{"formula": "NaSr2LaSe4", "sg": "P2/m", "xc": "PET-OMAD-S (machine-learned potential)", "shear modulus (Hill average) [GPa]": 20.80, "Young's modulus (Hill average) [GPa]": 52.97, "Poisson's ratio (Hill average)": 0.273, "longitudinal speed of sound in a polycrystal [km/s]": 3.765, "transverse speed of sound in a polycrystal [km/s]": 2.103, "elastic Debye temperature [K]": 227.4}
{"formula": "TiCu3", "sg": "Pm-3m", "xc": "PBEsol+DMFT", "largest lasting moment of a d shell in the paramagnet [μB]": 0.772, "largest instantaneous moment of a d shell [μB]": 1.785, "mass enhancement of the quasiparticles": 1.441}
{"formula": "Nb6CN2", "sg": "P312", "xc": "r2SCAN+SOC", "volume [Å³ per atom]": 13.6}
{"formula": "Ga₃PtTa₂", "sg": "#166", "case": "same cell size and shape as Ta₂PtCu₃", "xc": "GGA-PBEsol", "density of states within about 0.2 eV of the Fermi level [states/eV per atom]": 0.340}
{"formula": "Ga2Se3", "sg": "Pnma", "case": "on the lattice of Sb2Se3", "experiment": "unstrained Ga2Se3 (β, Cc): band gap 2.04 eV (77 K, indirect, electroabsorption)", "xc": "HSE", "calculated band gap [eV]": 1.35}
{"formula": "NbLa₂KO₆", "sg": "#12", "case": "biaxially strained by -1% in the (001) plane", "xc": "r²SCAN", "remark": "without LO-TO splitting", "highest zone-center phonon [cm⁻¹]": 796}
{"formula": "GaIr₃Y₂", "sg": "#166", "xc": "GGA-PBEsol", "phonon-limited resistivity at 300 K [μΩ cm]": 34.7}
{"formula": "AlGa₃Ca", "sg": "#107", "xc": "SevenNet-0 (machine-learned potential)", "shear modulus (Hill average) [GPa]": 8.63, "Young's modulus (Hill average) [GPa]": 24.48, "elastic constant C11 [GPa]": 55.46, "elastic constant C12 [GPa]": 42.44, "elastic constant C13 [GPa]": 44.96, "elastic constant C33 [GPa]": 77.16}
{"formula": "L21 MgNi₂Sb", "xc": "PBEsol+DMFT", "calculated band gap [eV]": 0.00}
{"formula": "Rb₂TeBr₅Cl", "sg": "#79", "xc": "GGA-PBEsol", "formation energy [eV per atom]": -1.22}
{"formula": "NbIr", "sg": "P4/mmm", "xc": "OFR2", "density of states within about 0.2 eV of the Fermi level [states/eV per atom]": 0.799, "mean Fermi velocity [10⁵ m/s]": 6.234}
{"formula": "In₆NP₂As₃", "sg": "#156", "case": "biaxially strained by -2% in the (0001) plane", "xc": "LC-ωPBE", "volume [Å³ per atom]": 23.2}
{"formula": "cubic BaF₂", "sg": "#225", "case": "fluorite (C1) input geometry", "experiment": "longitudinal speed of sound 4.342 km/s (fluorite, 298 K, Hill average, pulse superposition), transverse speed of sound 2.28 km/s (fluorite, polycrystal), Debye temperature 280.8 K (fluorite, 298 K, from elastic constants, from room-temperature elastic constants, Hill average, ultrasonic pulse)", "xc": "PET-OMAD-S (machine-learned potential)", "longitudinal speed of sound in a polycrystal [km/s]": 4.320, "transverse speed of sound in a polycrystal [km/s]": 2.108, "elastic Debye temperature [K]": 262.1}
{"formula": "GaNaSTe", "sg": "#9", "xc": "PBEsol+D3(BJ)", "formation energy [eV per atom]": -0.77}
{"formula": "In₂PdLa", "sg": "#225", "xc": "HSE", "density of states within about 0.4 eV of the Fermi level [states/eV per atom]": 0.385}
{"formula": "ScNbO4", "sg": "Cmc21", "case": "+2.4% biaxial strain in the (001) plane, other dimensions held", "xc": "AM05", "energy relative to the unstrained cell [meV/atom]": 14.12, "mean in-plane stress, positive in tension [GPa]": 7.003}
{"formula": "Sc₂Sr₃O₅Se", "sg": "#123", "case": "same cell size and shape as Sr₃Sc₂O₅Te", "xc": "r²SCAN", "calculated band gap [eV]": 3.37}
{"formula": "B19 PtNb", "xc": "PET-OMAD-S (machine-learned potential)", "bulk modulus [GPa]": 225}
{"formula": "RhCu₃", "sg": "#71", "xc": "r²SCAN", "lattice constant a [Å]": 3.691, "lattice constant b [Å]": 3.687, "lattice constant c [Å]": 7.144, "density [g/cm³]": 10.03, "mean distance to the nearest neighbour [Å]": 2.566, "mean distance from Rh to its 12 nearest neighbours [Å]": 2.581}
{"formula": "NbZrN₂", "sg": "#51", "xc": "r²SCAN", "volume [Å³ per atom]": 11.3}
{"formula": "IrB", "sg": "#62", "xc": "r²SCAN", "density of states within about 0.2 eV of the Fermi level [states/eV per atom]": 0.104}
{"formula": "Ga₂BP₃", "sg": "#36", "case": "uniaxial strain ε = -0.75% along [010]", "xc": "PET-OMAD-S (machine-learned potential)", "volume [Å³ per atom]": 16.6}
{"formula": "CdMg₂PbTeSSe₂", "sg": "#1", "xc": "DD-r2SCANH+SOC", "calculated band gap [eV]": 2.49}
{"formula": "ScLiK₂I₂Br₄", "sg": "#87", "case": "(110) biaxial strain, ε∥ = +1.5%, ε⊥ = 0", "xc": "r²SCAN", "mean distance to the nearest neighbour [Å]": 2.902, "shortest distance from Li to its first shell of neighbours [Å]": 2.729, "longest distance from Li to its first shell of neighbours [Å]": 3.095}
{"formula": "AlN", "experiment": "refractive index 2.1 (wurtzite, at 555 nm, 300 K)", "xc": "HSE06+BSE", "refractive index at 589 nm with excitons": 2.129}
{"formula": "Mn₄Mg₄Si₃Ge", "sg": "#107", "case": "uniaxial strain ε = +1% along [110]", "xc": "PET-OMat-S (machine-learned potential)", "remark": "not the ground state", "energy relative to the unstrained cell [meV/atom]": 0.456, "uniaxial stress, positive in tension [GPa]": 0.932}
{"formula": "InAgCs₂Cl₆ double perovskite", "sg": "#225", "xc": "PET-MAD-S 1.6 (machine-learned potential)", "formation energy [eV per atom]": -1.69}
{"formula": "Ra3Sr2CaSe3Te3", "sg": "Cm", "xc": "AM05", "formation energy [eV per atom]": -1.77}
{"formula": "Co₃FeCa₂Si₂P₂", "sg": "#5", "case": "biaxially strained by +1.2% in the (001) plane", "xc": "LAK", "density of states within about 0.2 eV of the Fermi level [states/eV per atom]": 0.354}
{"formula": "Au₃La₃SbAs₂H₃", "sg": "#146", "xc": "HSE", "volume [Å³ per atom]": 19.4}
{"formula": "MgMoO4", "sg": "Cmcm", "experiment": "MgMoO4 (C2/m): refractive index 1.84 (powder, at 589 nm, greatest principal value, grain immersion in white light)", "xc": "HSE06+BSE", "binding energy of the lowest direct exciton [eV]": 2.147, "energy of the lowest bright exciton [eV]": 3.773, "refractive index at 589 nm with excitons": 1.937}
{"formula": "CaSrN₄", "sg": "#5", "case": "uniaxial strain ε = -1% along [010]", "xc": "GGA-PBEsol", "volume [Å³ per atom]": 13.6}